Computed values

CsScTe2 (Ama2); PET-OMAD-S (machine-learned potential); lowest optical phonon at the zone centre (negative if imaginary): 20.90 cm⁻¹
Fe2CoGe (P4/mmm); PBEsol+SOC; net moment: 1.27 μB/atom; vs measured: Fe2CoGe (F-43m): saturation moment per atom 1.35 μB (polycrystal, 5 K, SQUID magnetometry at 5 T)